Simulation summary

r²SCAN run on zincblende cobalt mononitride, -1.2% uniaxial strain parallel to [111] finished: V/N = 9.4 Å^3/atom
RPBE run on cubic strontium hafnium oxide (remark: doubtful: it includes the strain energy of another functional's geometry) finished: formation energy = -3.24 eV atom⁻¹ [experiment: SrHfO3 (monoclinic): formation enthalpy = -1827 kJ/mol]
PBE+U run on barium nickel vanadium oxide Ba5Ni2V3O14 (space group P-3m1) finished: magnetic moment per atom = 0.21 μ_B/atom
GGA-PBE run on Ge2Sb2Te5 (space group Cm), -1% biaxial strain in the (001) plane finished: longest Sb bond length in the first coordination shell = 3.326 Å, lattice strain perpendicular to the (001) planes = 0.393 %
LDA (VWN) run on gallium indium antimonide GaIn3Sb4 (space group Amm2), +3.6% uniaxial strain parallel to [010] finished: calculated band gap Eg = 0.00 eV
GGA-PBEsol run on indium aluminum nitride In2AlN3 (space group Imm2) finished: V/N = 13.6 Å^3/atom
GGA-PBEsol run on CsLiO (space group Cmcm) (remark: without LO-TO splitting) finished: highest phonon wavenumber at q = 0 (without LO–TO splitting) = 815 cm^-1
GW (G₀W₀@PBEsol) run on O3-sodium cobalt oxide (space group R-3m) finished: calculated band gap Eg = 1.71 eV
GGA-PBEsol run on Hf2SnGeO8 (space group Cmmm), -0.5% biaxial strain in the (001) plane (remark: without LO-TO splitting) finished: highest phonon wavenumber at q = 0 (without LO–TO splitting) = 791 cm^-1
GGA-PBE run on SnGeO4 (space group Pmn21) (remark: doubtful: it includes the strain energy of another functional's geometry) finished: formation energy = -1.51 eV atom⁻¹
GGA-PBEsol run on tantalum molybdenum nitride TaMoN2 (space group P-3m1), +0.8% isotropic strain within the (10-10) plane finished: V/N = 10.3 Å^3/atom
GGA-PBEsol run on W3Ag intermetallic (space group Cmmm) finished: unit-cell edge length a = 3.185 Å, b = 4.387 Å, length of lattice vector c = 9.116 Å, crystallographic density Dx = 17.20 g/cm3, mean NN distance = 2.710 Å, shortest bond length from W to its first coordination sphere = 2.710 Å
r²SCAN run on cadmium zinc telluride CdZnTe2 (space group P-4m2), +2.4% isotropic strain within the (110) plane finished: lowest optical phonon frequency at Γ (imaginary shown as negative) = 44.98 cm^-1
GGA-PBE run on In2SeS, freestanding sheet, biaxial in-plane strain ε = -1.2% finished: calculated direct gap Eg,dir = 1.931 eV
GW (G₀W₀@PBE) run on cubic BaTiO3 (space group Pm-3m) finished: calculated direct gap Eg,dir = 3.082 eV [experiment: band gap = 3.41 eV (thermal gap from high-temperature equilibrium conductivity (above 600 C), conductivity minimum vs PO2)]
PET-OMat-S (machine-learned potential) run on Sn3C2Ge (space group P63mc) finished: lowest optical phonon frequency at Γ (imaginary shown as negative) = 32.21 cm^-1
PET-OMat-S (machine-learned potential) run on manganese cobalt copper antimonide Mn2CoCuSb2 (space group R3m) (remark: without LO-TO splitting) finished: highest phonon wavenumber at q = 0 (without LO–TO splitting) = 234 cm^-1
GGA-PBEsol run on CoNi3 (space group P63/mmc) finished: magnetic moment per atom = 0.89 μ_B/atom [experiment: Co0.25Ni0.75 (alloy, fcc, Fm-3m): saturation moment per atom = 0.876 μB (298 K)]
r²SCAN run on indium gallium arsenide InGa3As4 (space group Amm2) finished: V/N = 24.2 Å^3/atom
GW (G₀W₀@PBEsol) run on wurtzite BeTe (space group P63mc), -2.25% biaxial strain in the (0001) plane (remark: doubtful: the step to a band edge, which was taken from another method's bands, may not hold here) finished: calculated band gap Eg = 2.62 eV [experiment: unstrained BeTe (F-43m): band gap = 2.8 eV]
GGA-PBEsol run on tantalum niobium oxide TaNb3O8 (space group Pmmm) finished: calculated band gap Eg = 0.00 eV
GGA-PBE run on InBAlN3 (space group P21), -1.2% uniaxial strain parallel to [010] finished: calculated band gap Eg = 2.37 eV
GGA-PBEsol run on GaAlP2 (space group Cm), +1.6% biaxial strain in the (001) plane, other dimensions held (remark: without LO-TO splitting) finished: highest phonon wavenumber at q = 0 (without LO–TO splitting) = 419 cm^-1
r²SCAN run on Al12As9SbP2 (space group Pm) finished: calculated direct gap Eg,dir = 1.621 eV
LDA run on tungsten rhenium sulfide WReS4 (space group P-3m1) (remark: doubtful) finished: electronic DOS in a window of about ±0.4 eV centered on the Fermi energy = 0.449 states/eV per atom
GGA-PBEsol run on L12 Pd3Fe finished: electronic DOS in a window of about ±0.2 eV centered on the Fermi energy = 0.945 states/eV per atom, average band velocity magnitude at EF = 2.936 10⁵ m/s, spin polarisation of the electronic states near the Fermi level = -47.71 %, maximum spin magnetic moment on a single atom = 3.248 μ_B [experiment: ordered moment = 2.7 μB (Cu3Au type, for Fe)]
GGA-PBEsol run on ZrSiC2 (space group R3m) (remark: doubtful) finished: static dielectric constant = 20.8
GGA-PBE run on tantalum nickel silicide Ta3Ni2Si (space group Fd-3m), P = 7.5 GPa (remark: doubtful: the average over energy may be far from the value at the Fermi level itself, and can even change the other way) finished: electronic DOS in a window of about ±0.4 eV centered on the Fermi energy = 0.828 states/eV per atom
GLLB-SC run on ZnSnSSe (space group R3m) finished: average electron effective mass = 0.52 m_e
GGA-PBEsol run on TaAlP2Cl2 (space group P2/m) finished: mean distance between the tantalum site and the 6 closest atoms = 2.486 Å
PET-OMAD-S (machine-learned potential) run on hexagonal tantalum disilicide finished: elastic modulus C44 = 119.8 GPa, ν (Hill average) = 0.213, vL (polycrystal) = 6.167 km s⁻¹, transverse acoustic velocity vT in polycrystalline form = 3.724 km s⁻¹, ΘD (elastic) = 504.8 K [experiment: C44 = 143.7 GPa (resonant ultrasound spectroscopy), Poisson's ratio = 0.19 (295 K, resonant ultrasound), Debye temperature = 465 K (calorimetric, low-temperature specific heat)]
GGA-PBE run on LiYOTe (space group P3m1) finished: V/N = 21.5 Å^3/atom